Computed values

Calculations on AsBi2SbTi4 (P2/m) with r2SCAN (remark: without LO-TO splitting) yield a top zone-centre optical mode of 302 cm-1. Calculations on arsenopyrite-type iridium pernitride (+2.4% uniaxial strain along [010]) with HSE06 (remark: without LO-TO splitting) yield a top zone-centre optical mode of 957 cm-1. With HSE06, we obtain for BCl2CsO3Zn2 (R32) (-1.5% biaxial strain in the (0001) plane, other dimensions held) (remark: without LO-TO splitting) a top zone-centre optical mode of 1301 cm-1. With PET-OMAD-S+D3(BJ) (machine-learned potential), we obtain for BiSb3S6 (Cm) (at 0.5 GPa) (remark: without LO-TO splitting) a top zone-centre optical mode of 295 cm-1. Calculations on AlCdLaY (F-43m) (on the lattice of MgLaYAl) with HSE06 (remark: without LO-TO splitting) yield a top zone-centre optical mode of 203 cm-1. With PBEsol, we obtain for Cu2GaIn3 (P-4m2) (remark: without LO-TO splitting) a top zone-centre optical mode of 193 cm-1. With LDA, we obtain for S (Cmcm) (at 8 GPa) (remark: without LO-TO splitting) a top zone-centre optical mode of 677 cm-1. In experiments on S (orthorhombic S8, Fddd) at ambient pressure, the highest zone-centre phonon is 470 cm⁻¹ (powder, Raman). With PBEsol, we obtain for Mg4NiRh (Cmmm) (-1% biaxial strain in the (010) plane) (remark: without LO-TO splitting) a top zone-centre optical mode of 315 cm-1. Calculations on zinc-blende SiGe (F-43m) (+2.4% biaxial strain in the (111) plane) with r2SCAN (remark: without LO-TO splitting) yield a top zone-centre optical mode of 408 cm-1. Experiment gives Si0.5Ge0.5 (diamond-type random alloy, Fd-3m) a highest zone-centre phonon of 490 cm⁻¹ (film, 300 K, Raman scattering). Calculations on In2Ir (I4/mcm) with HSE06 (remark: without LO-TO splitting) yield a top zone-centre optical mode of 208 cm-1. Calculations on Ba2BiKO5 (Immm) (-3% biaxial strain in the (010) plane, other dimensions held) with r2SCAN (remark: without LO-TO splitting) yield a top zone-centre optical mode of 658 cm-1. Calculations on SrO (P63/mmc) with r2SCAN (remark: without LO-TO splitting) yield a top zone-centre optical mode of 319 cm-1. As measured, SrO (Fm-3m) has a highest zone-centre phonon of 224.2 cm⁻¹ (TO mode). With r2SCAN, we obtain for Hf2S (dihafnium sulfide) (P6_3/mmc) (remark: without LO-TO splitting) a top zone-centre optical mode of 317 cm-1. With r2SCAN, we obtain for RbIBr2 (rubidium dibromoiodide) (R-3m) (on the lattice of KIBr2) (remark: without LO-TO splitting) a top zone-centre optical mode of 171 cm-1. Calculations on beta-Cu2HgI4 (I-42m) (+3% uniaxial strain along [001], other dimensions held) with LDA (remark: without LO-TO splitting) yield a top zone-centre optical mode of 159 cm-1. With PBEsol, we obtain for BaHfIrAl (F-43m) (remark: without LO-TO splitting) a top zone-centre optical mode of 237 cm-1.